compound  symmetry  system  experimental value  theory  remark  ω_max(Γ) [cm-1]
TaPd2Ni  P4/mmm, #123  -  -  PET-OMat-S (machine-learned potential)  without LO-TO splitting  210
In4Al2N5P  P3m1, #156  -  -  PET-MAD-S 1.6 (machine-learned potential)  without LO-TO splitting  783
SnZn3Te4  P-43m  -  -  PET-OMat-S (machine-learned potential)  without LO-TO splitting  153
CdZn2STe2  I-4m2, #119  +3% uniaxial strain along [001]  -  vdW-DF-C09  without LO-TO splitting  275
YRh2B2  Fddd  -  -  DFT-PBEsol  without LO-TO splitting  816
rock-salt TiC  Fm-3m  +1.5% uniaxial strain along [110], other dimensions held  -  PET-OMat-S (machine-learned potential)  without LO-TO splitting  463
MgCu2Al3  P4/mmm, #123  -  -  DFT-PBEsol  without LO-TO splitting  282
ZnCd3SSe2Te  Cm  +3% uniaxial strain along [010]  -  PET-OMat-S (machine-learned potential)  without LO-TO splitting  248
PdCuSi2  P4/mmm  -  -  MACE-MPA-0 (machine-learned potential)  without LO-TO splitting  228
V2Al  Cmcm, #63  +3% biaxial strain in the (010) plane  -  PET-MAD-S 1.6 (machine-learned potential)  without LO-TO splitting  387
Rh2O3(II)-type In2O3  -  +1.5% biaxial strain in the (001) plane  unstrained In2O3 (cubic bixbyite, Ia-3): highest zone-centre phonon 628 cm⁻¹ (powder, 300 K, Raman scattering)  DFT-r2SCAN  without LO-TO splitting  617
Sb2S2Se  R-3m, #166  -1.5% biaxial strain in the (0001) plane  -  r2SCAN+D3(BJ)  without LO-TO splitting  293
anatase HfO2  -  -  HfO2 (P21/c): highest zone-centre phonon 773 cm⁻¹ (Raman scattering)  DFT-r2SCAN  without LO-TO splitting  666
TaIrSi  F-43m, #216  -  -  PET-MAD-S 1.6 (machine-learned potential)  without LO-TO splitting  303
MgZr3  I4/mmm, #139  +1.5% biaxial strain in the (001) plane  -  BEEF-vdW  without LO-TO splitting  254
Zr2TiRh  P4/mmm, #123  -  -  GAM  without LO-TO splitting  244
Sc6InBi2S3  C2/m, #12  on the lattice of Sc6InGa2S3  -  DFT-r2SCAN  without LO-TO splitting  392
ordered Sn0.5Ge2.5N4  F-43m, #216  -0.8% biaxial strain in the (001) plane  -  DFT-r2SCAN  without LO-TO splitting  922
CsRb2NbSe3Te  Cm, #8  +2% uniaxial strain along [010]  -  DFT-r2SCAN  without LO-TO splitting  319
AlSCl  P3m1, #156  +1% uniaxial strain along [1-100]  -  r2SCAN+D3(BJ)  without LO-TO splitting  582
Al4B2N4AsP  Cm, #8  -  -  DFT-PBEsol  without LO-TO splitting  796
Cu2CdGeTe4  I-42m, #121  at 1.5 GPa  -  MACE-MPA-0+D3(BJ) (machine-learned potential)  without LO-TO splitting  224
InAl3As3Bi  P3m1  -  -  DFT-r2SCAN  without LO-TO splitting  372
ordered Ta2Si0.75Ge0.25  P422, #89  -  -  MACE-MPA-0 (machine-learned potential)  without LO-TO splitting  379
ordered PbSe0.6Te0.4  Immm, #71  -  -  DFT (LDA)  without LO-TO splitting  140
BaTaNbO6  Cm, #8  +1.5% uniaxial strain along [001], other dimensions held  -  DFT-r2SCAN  without LO-TO splitting  846
YGe3  Cmcm, #63  -  -  MACE-MPA-0 (machine-learned potential)  without LO-TO splitting  206
WC2  R-3m, #166  on the lattice of WB2  -  DFT-PBEsol  without LO-TO splitting  782
NbOsP  F-43m, #216  -  -  MACE-MPA-0 (machine-learned potential)  without LO-TO splitting  213
Cs4IrO4  C2/m, #12  -  -  MACE-MPA-0 (machine-learned potential)  without LO-TO splitting  635
HgGa4P4Se  R3m, #160  +1.5% biaxial strain in the (0001) plane  -  PET-MAD-S 1.6 (machine-learned potential)  without LO-TO splitting  371
WRh2  Immm, #71  -  -  PET-OMat-S (machine-learned potential)  without LO-TO splitting  210